DFT results

We ran PET-OMAD-S (machine-learned potential) on Cu<sub>4</sub>InAu<sub>3</sub>Sn<sub>4</sub> (space group P4mm, #99) ((001) plane strained biaxially by +1.6%, remaining dimensions unchanged) and found that its E<sub>strain</sub> is 5.118 meV per atom and its average in-plane stress (tensile positive) is 2.650 GPa.
We ran HSE06@PBE on PbGeO<sub>2</sub> (space group Cmc2<sub>1</sub>, #36) and found that its calculated minimum vertical band gap is 2.565 eV.
When enargite-type Cu<sub>3</sub>PS<sub>4</sub> ([100]–[001] shear strain: +4.5%) is calculated with PBEsol (remark: doubtful), the ε<sub>∞</sub> (isotropic average) is 10.30 and the directionally averaged long-wavelength refractive index is 3.209.
We ran r2SCAN on simple cubic Sb (at 1 GPa) and found that its ν (Hill average) is 0.320. As measured, Sb (R-3m) at ambient pressure has a Poisson's ratio of 0.251.
We ran PET-OMAD-S (machine-learned potential) on Ta<sub>3</sub>SiC<sub>4</sub> (space group P-43m, #215) and found that its formation energy from the elements is 0.1 eV atom⁻¹.
When PtAu (space group R-3m) is calculated with MACE-MPA-0 (machine-learned potential), the Voigt–Reuss–Hill shear modulus is 42.84 GPa, the Young's modulus (Voigt–Reuss–Hill average) is 119.9 GPa, the c<sub>11</sub> is 299.8 GPa, the c<sub>12</sub> is 176.8 GPa, the c<sub>13</sub> is 150.4 GPa and the c<sub>33</sub> is 255.9 GPa.
We ran r2SCAN+rVV10 on α-Ti (space group P63/mmc) and found that its density of states within about 0.2 eV of the Fermi energy is 0.892 states/eV per atom and its average Fermi velocity is 3.186 10⁵ m/s.
We ran SCAN on HfGeSi<sub>2</sub>O<sub>8</sub> (space group P2/m, #10) and found that its electron effective mass is 0.61 m_e.
We ran MACE-MPA-0 (machine-learned potential) on Li<sub>2</sub>NiIn (space group F-43m, #216) and found that its longitudinal wave speed c<sub>L</sub> in a polycrystal is 4.224 km s⁻¹, its speed of sound (shear waves, polycrystal) is 2.320 km s⁻¹ and its Debye temperature from elastic constants is 311.7 K.
When RbKS<sub>3</sub> (space group Cmc2<sub>1</sub>, #36) (uniaxial strain ∥ [001]: -1.5%) is calculated with PBEsol, the maximum first-shell bond length around potassium is 3.681 Å and the ⟨ε<sub>⊥</sub>⟩ is 0.349 %.
When BeZnSTe (space group Cm, #8) ((001) in-plane biaxial strain of +1.6%) is calculated with HSE06@PBE, the calculated bandgap is 2.6 eV.
When CdZnSe<sub>2</sub> (space group P-4m2, #115) is calculated with PBEsol, the calculated bandgap is 0.7 eV. When CdZnSe2 (alloy, F-43m) is measured, the band gap is 2.1 eV (experimental value quoted from Adachi's 2009 compilation).
When RuMoN<sub>2</sub> (space group P-3m1, #164) is calculated with revPBE, the bulk elastic modulus is 318 GPa.
We ran PBEsol on a sheet of HgSnCl4 and found that its ionization energy is 6.9 eV.
When BaSrTi<sub>2</sub>O<sub>6</sub> (space group Fm-3m, #225) is calculated with WC, the volume is 12 Å3/atom.
We ran PET-MAD-S 1.6+D3(BJ) (machine-learned potential) on Ga<sub>4</sub>SeS<sub>3</sub> (space group P3m1, #156) ((0001) in-plane biaxial strain of +1.6%) and found that its volume is 23 Å3/atom.
We ran r2SCAN on rock-salt AgCl (space group Fm-3m, #225) ((111) in-plane biaxial strain of +2.4%) (remark: doubtful) and found that its harmonic mean of the directional hole effective masses is 0.697 m_e.
When Cu2CdSnO4 (space group P-3m1) (+1.2% shear strain between [1-100] and [11-20]) is calculated with PBEsol, the magnetic moment per atom is 0.1 μ_B/atom.
When TaPtS<sub>4</sub> (space group P2/m, #10) (at 1 GPa) is calculated with optB88-vdW, the density of states within about 0.2 eV of the Fermi energy is 0.572 states/eV per atom.
We ran PBE on NaLiBa<sub>2</sub>As<sub>2</sub> (space group P-62m, #189) and found that its calculated minimum vertical band gap is 0.666 eV.
When cubic K<sub>2</sub>TeBr<sub>6</sub> is calculated with r2SCAN+rVV10, the calculated bandgap is 2.2 eV. Experimentally, K2TeBr6 (P21/c) has an optical gap of 2.17 eV (optical).
When gamma′-Fe<sub>4</sub>C ((001) in-plane biaxial strain of +3%) is calculated with PBE, the electronic density of states at the Fermi level N(E<sub>F</sub>) is 1.209 states/eV per atom, the spin polarization near E<sub>F</sub> is -51.34 %, the maximum spin magnetic moment on a single atom is 3.085 Bohr magnetons, the E<sub>strain</sub> is 18.73 meV per atom and the average in-plane stress (tensile positive) is 7.920 GPa.
When Na<sub>2</sub>GeO<sub>2</sub> (space group P2<sub>1</sub>2<sub>1</sub>2<sub>1</sub>, #19) is calculated with SevenNet-l3i5+D3(BJ) (machine-learned potential), the volume is 15 Å3/atom.
When hexagonal MoP ((0001) in-plane biaxial strain of -1.5%) is calculated with PBE+D2, the volume is 14 Å3/atom. Experiment gives unstrained MoP (P-6m2) a volume of 14.35 Å³/atom (diffraction).
We ran r2SCAN on Pb<sub>2</sub>Sn<sub>2</sub>O<sub>5</sub>Te (space group I422, #97) (at 2 GPa) and found that its volume is 16 Å3/atom.
When GeSi<sub>7</sub> (space group R3, #146) is calculated with GFN1-xTB (tight binding) (remark: without LO-TO splitting), the top zone-centre optical mode is 390 cm⁻¹.
When scheelite-type NaO4I (space group I41/a) (-1.5% biaxial strain in the (001) plane) is calculated with PBE, the E<sub>strain</sub> is 1.345 meV per atom and the average in-plane stress (tensile positive) is -0.800 GPa.
When vesignieite (BaH<sub>2</sub>Cu<sub>3</sub>V<sub>2</sub>O<sub>10</sub>) (space group C2/m, #12) ((010) in-plane biaxial strain of +1%) is calculated with PET-MAD-S 1.6 (machine-learned potential), the E<sub>strain</sub> is 1.044 meV per atom and the average in-plane stress (tensile positive) is 1.403 GPa.
We ran r2SCAN on HfTi<sub>2</sub>Mo<sub>3</sub>N<sub>6</sub> (space group P3m1, #156) ((0001) in-plane biaxial strain of -1.6%) and found that its volume is 10 Å3/atom.
We ran r2SCAN+D4 on trigonal Te (uniaxial strain ∥ [1-100]: +2%) and found that its volume is 35 Å3/atom. When unstrained Te (P3121) is measured, the volume is 34.00 Å³/atom (diffraction).
When B3 ZnO is calculated with GW (G0W0@PBE), the calculated minimum vertical band gap is 1.892 eV. When ZnO (F-43m) is measured, the band gap is 3.27 eV (zinc blende).
We ran PBEsol on ScInN<sub>2</sub> (space group R-3m, #166) (uniaxial strain ∥ [0001]: -4.5%) and found that its unit cell dimension a is 3.282 Å, its lattice parameter c is 14.85 Å, its density is 6.752 g cm⁻³, its mean distance to the closest neighbouring atom is 2.246 Å, its shortest Sc–neighbor distance in the first coordination shell is 2.227 Å and its maximum first-shell bond length around scandium is 2.227 Å.